Simulation summary

We ran SevenNet-0 (machine-learned potential) on zinc-blende GaSb in F-43m and found that its atomic volume is 30.0 Å³ per atom.

When the gallium aluminum oxide GaAlO3 in R-3 is calculated with SevenNet-0 (machine-learned potential), the atomic volume is 9.4 Å³ per atom.

When the tungsten molybdenum sulfide WMo2S6 in Cm is calculated with PBE+D3(BJ), the atomic volume is 17.2 Å³ per atom.

We ran DFT (PBE) on MgZnO2 in Ama2 and found that its atomic volume is 12.8 Å³ per atom.

Measurements on Li4NH (I41/a) find a volume of 9.79 Å³/atom (293 K, diffraction). We ran PBE+D4 on Li4NH in I41/a and found that its atomic volume is 9.6 Å³ per atom.

As measured, KCl (Fm-3m) has a volume of 30.94 Å³/atom (diffraction). When KCl in Pm-3m is calculated with DFT (LDA), the atomic volume is 24.1 Å³ per atom.

We ran DFT (PBE) on the gallium aluminum antimonide Ga2AlSb3 in P3m1 and found that its atomic volume is 30.1 Å³ per atom.

When Pt3ZnS4O2 in Amm2 is calculated with SevenNet-0 (machine-learned potential), the atomic volume is 16.0 Å³ per atom.

We ran BLYP on NaScSTe in R3m and found that its atomic volume is 25.8 Å³ per atom.

When intermetallic WNi in P4/mmm is calculated with PW91, the atomic volume is 13.4 Å³ per atom.

As measured, LaAuGe (P63mc) has a volume of 23.45 Å³/atom (diffraction). We ran DFT (PBEsol) on the lanthanum gold germanide LaAuGe in P63mc and found that its atomic volume is 22.9 Å³ per atom.

When ScInN2 in P2/m is calculated with PET-OMat-S (machine-learned potential), the atomic volume is 12.3 Å³ per atom.